Calculated properties

crystal, space group, case, functional, remark, result, lab value
NbFe6Ge6, P6/mmm, -, DFT (PBE), -, V/N 14 A^3/atom, volume 13.40 Å³/atom (diffraction)
TlAgS, Pnma, -, HSE06 hybrid DFT, -, computed energy band gap 1.4 eV, -
Mo2FeB, Cmcm, -, DFT (PBE), -, density 9.01 g/cc; formation energy ΔEcp relative to the most competing phases 218 meV per atom; cohesion energy 6.03 eV atom⁻¹; total DOS at the Fermi energy 0.68 per eV per atom, -
rhombohedral La₂Co₁₇, No. 166, -, DFT (PBE), -, magnetization M 1.3 Bohr magnetons per atom, -
rhombohedral Pd₂O₃, No. 167, -, DFT (PBE), -, G 26 GPa; Young's modulus 75 GPa, -
Ca3Rh4Ge4, I-43m, -, r2SCAN meta-GGA, -, density 6.31 g/cc; formation energy ΔEcp relative to the most competing phases 19 meV per atom; cohesion energy 4.78 eV atom⁻¹; total DOS at the Fermi energy 0.39 per eV per atom, -
tetragonal K₂V₄O₉, No. 82, -, r²SCAN+U, -, largest site-resolved magnetic moment 0.68 μ_B; saturation magnetisation μ_0M_s 0.00 T, -
Ba2ZnAs2, Ibam, -, G0W0@r²SCAN, -, smallest direct quasiparticle gap from G0W0 on top of r2SCAN 1.54 eV; offset of the smallest direct gap above the band gap in G0W0 starting from r2SCAN 0.14 eV, -
Rb2MnCl4, P21/m, -, DFT (PBE), -, V/N 35 A^3/atom, Rb2MnCl4 (I4/mmm): volume 29.40 Å³/atom (diffraction)
monoclinic TlMn₂Cl₆, No. 7, -, r2SCAN meta-GGA, -, computed energy band gap 0.0 eV, -
1T-VCl2, P-3m1, -, r²SCAN+rVV10, -, largest site-resolved magnetic moment 2.42 μ_B; saturation magnetisation μ_0M_s 0.00 T; E(lowest non-FM order) − E(FM) -57 meV per magnetic atom, -
orthorhombic TiVMn, No. 74, -, DFT (PBEsol), -, formation enthalpy -0.2 eV atom⁻¹, -
tetragonal KNaIn₂Te₄, No. 82, -, HSE06 hybrid DFT, -, magnetization M 0.0 Bohr magnetons per atom, -
monoclinic Cu(OH)Cl, No. 14, bands: r2scan, r2SCAN meta-GGA, -, bandwidth W of the frontier d band 1.43 eV; maximum hopping amplitude t_max of the frontier d bands 0.193 eV; dimensionality of the strong-hopping network 2; spread of the on-site energies of the frontier d orbitals 0.63 eV, -
Li6BN3, Cm, -, r2SCAN meta-GGA, -, magnetization M 0.0 Bohr magnetons per atom, -
EuHgBi2, I4/mmm, -, r²SCAN+rVV10, -, V/N 28 A^3/atom, -
Cs2WBr6, I4/mmm, -, r²SCAN+rVV10, -, density 5.10 g/cc; formation energy ΔEcp relative to the most competing phases -57 meV per atom; cohesion energy 3.41 eV atom⁻¹, -
tetragonal Ba₃TiTc₂O₉, No. 123, -, r2SCAN meta-GGA, -, largest site-resolved magnetic moment 1.48 μ_B; saturation magnetisation μ_0M_s 0.00 T; E(lowest non-FM order) − E(FM) -407 meV per magnetic atom, -
orthorhombic MnRuF₈, No. 20, -, r²SCAN+U, the magnetic order is undecided, magnetization M 0.1 Bohr magnetons per atom, -
rhombohedral Mg₂FeOsO₆, No. 146, -, r²SCAN+U, -, saturation magnetisation μ_0M_s 0.22 T, -
monoclinic MnCrO₄, No. 14, -, HSE06 hybrid DFT, -, Heyd–Scuseria–Ernzerhof (HSE06) energy gap Eg 1.51 eV, -
Ca3Co2Ni7, R-3m, -, r2SCAN meta-GGA, -, magnetization M 0.5 Bohr magnetons per atom, -
monoclinic InAlSi₂O₆, No. 5, -, r2SCAN meta-GGA, -, density 2.81 g/cc; cohesion energy 5.99 eV atom⁻¹, -
rhombohedral ThB₂C, No. 166, -, r2SCAN meta-GGA, -, magnetization M 0.0 Bohr magnetons per atom, -
tetragonal SmMo₂Al₄, No. 139, -, DFT (PBEsol), -, f → unoccupied band transition energy within Hubbard-I 4.8 eV, -
trigonal FeZrCl₆, No. 163, -, r²SCAN+U, -, V/N 27 A^3/atom, volume 25.20 Å³/atom (diffraction)
Co2NbSi, Fm-3m, -, r2SCAN meta-GGA, -, largest site-resolved magnetic moment 1.41 μ_B; saturation magnetisation μ_0M_s 0.68 T; Fermi-level spin polarization magnitude 80 %, -
monoclinic Cl₂·H₂O, No. 4, -, r²SCAN+D4, -, density 1.72 g/cc, -
cubic Rb₂LiLuF₆, No. 225, -, HSE06 hybrid DFT, -, computed minimum direct band gap 9.20 eV, -
orthorhombic Cr₃IrO₆F₂, No. 65, -, r2SCAN meta-GGA, -, V/N 10 A^3/atom, -
NaCuS, Fddd, -, r2SCAN meta-GGA, -, formation enthalpy -0.7 eV atom⁻¹, -
tetragonal CeRu₄B₄, No. 86, -, r2SCAN meta-GGA, -, formation enthalpy -0.5 eV atom⁻¹, -